First-principles data

r²SCAN predicts that Rb3Sb2Br9 in No. 164 has a formation energy of -1.29 eV per atom.
LAK gives the Sc-Cu compound ScCu2 in No. 139 a mean atomic volume of 15.6 Å³ per atom.
LAK predicts that alpha-Dy2S3 has a formation energy of -2.33 eV per atom.
optB86b-vdW gives O'3-NaNiO2 in C2/m a computed electronic band gap of 0.00 eV.
HSEsol gives ZrGeO4 in I41/a a single-crystal elastic constant C33 of 355 GPa, a single-crystal elastic constant C44 of 86.8 GPa and a single-crystal elastic constant C66 of 111 GPa.
B3LYP gives Ca10Ge16B6O51 in Pba2 a mean atomic volume of 11.7 Å³ per atom.
G₀W₀@r2SCAN, plus r2SCAN's shift by spin-orbit coupling predicts that melilite-type Sr2CdGe2OS6 (geometry optimized with r2SCAN) has a computed smallest direct band-gap energy Eg,dir of 4.37 eV. As measured, it has a band gap of 2.95 eV (optical).
CAM-B3LYP gives Cr2O3 in R-3c (on the r2SCAN+U structure) a computed electronic band gap of 7.97 eV. Experimentally, it has a band gap of 3.5 eV (eskolaite).